First-principles data

1. Ca6GeO2Sn [P4/mmm, #123]: GGA-PBEsol lattice constant a 6.681 Å, lattice constant c 4.717 Å, density 3.658 g/cm³, mean distance to the nearest neighbour 2.554 Å, shortest distance from Ge to its first shell of neighbours 3.314 Å, longest distance from Ge to its first shell of neighbours 3.340 Å
2. PbHfO3 [I4/m], +2% biaxial strain in the (001) plane: GGA-PBEsol lattice constant a 13.24 Å, lattice constant c 3.909 Å, density 8.402 g/cm³, mean distance to the nearest neighbour 2.015 Å, shortest distance from O to its first shell of neighbours 1.921 Å, longest distance from O to its first shell of neighbours 2.046 Å
3. Hf3S5Se, 2D slab: GGA-PBEsol lattice constant a 3.617 Å, lattice constant b 18.78 Å, mean distance to the nearest neighbour 2.538 Å, height between the outermost atoms 3.085 Å
4. MnP-type platinum silicide: r²SCAN lattice constant a 5.612 Å, lattice constant b 3.611 Å, lattice constant c 5.959 Å, density 12.28 g/cm³, mean distance to the nearest neighbour 2.418 Å, shortest distance from Pt to its first shell of neighbours 2.418 Å [measured: a = 5.595, b = 3.603, c = 5.932 Å (diffraction, on the paper's own axes), density 12.394 g/cm³ (MnP type, X-ray density)]